- Sc2AgC (R-3m): DFT-PBEsol bulk modulus 94 GPa
- CaCu2P2 (P-3m1, no. 164): DFT-PBEsol volume 17 Å³/atom
- perovskite KZnF3, P = 10 GPa: TPSS volume 12 Å³/atom [experiment: KZnF3 (Pm-3m) at ambient pressure: volume = 13.29 Å³/atom (diffraction)]
- Zn5S2Se3 (Imm2), -1.2% uniaxial strain along [010]: DFT (r2SCAN) volume 21 Å³/atom
- Ti6IrBi (Pm-3, no. 200), biaxial ε_∥ = +0.5%, (001) plane: r²SCAN+SOC density of states within about 0.2 eV of the Fermi level 0.984 states/eV per atom
- ScN (R3m, no. 160): hybrid DFT (HSE06) theoretical band gap 3.8 eV [experiment: ScN (Fm-3m): band gap = 0.9 eV]
- AlRh (Cmmm, no. 65): DFT (r2SCAN) density 8.169 g/cm³, mean distance to the nearest neighbour 2.578 Å, lattice constant a 4.209 Å, lattice constant b 4.210 Å, lattice constant c 2.980 Å, mean distance from the Rh site to its 11 nearest neighbours 2.687 Å [experiment: AlRh (Pm-3m): density = 8.1 g/cm³ (X-ray)]
- RbScC2O6 (R-3, no. 148): mBEEF (remark: doubtful) hole mass (harmonic mean over directions) 3.606 m_e
- Hf2TaCN2 (I4mm, no. 107): WC density of states within about 0.2 eV of the Fermi level 0.270 states/eV per atom
- ordered Mg0.25Cd0.75S0.25Se0.75 (R3m, no. 160), biaxial ε_∥ = -1%, (0001) plane: hybrid DFT (HSE06) (remark: without LO-TO splitting) highest zone-center phonon 311 cm-1
- Ag2CdSiS4 (I-42m): r²SCAN+SOC hole mass (harmonic mean over directions) 0.978 m_e
- δ-GaSe (P63mc): evGW0@r²SCAN theoretical smallest direct gap 2.223 eV [experiment: GaSe (P63mc): band gap = 3.0 eV (film, 2 layers, 77 K, scanning tunnelling spectroscopy)]
- HfSH2 (Pmn21), on the lattice of HfSeH2: GW (G0W0@HSE06) theoretical smallest direct gap 1.210 eV
- Cu4SnPbTe6 (Cm, no. 8): DFT (LDA) density of states within about 0.4 eV of the Fermi level 0.384 states/eV per atom
- Ti4Co7Ni (P2/m, no. 10), P = 5 GPa: optB86b-vdW density of states within about 0.4 eV of the Fermi level 1.370 states/eV per atom
- TiMoCSi (Pmm2, no. 25): r²SCAN+SOC (remark: doubtful: it includes the strain energy of another functional's geometry) formation energy -0.2 eV/atom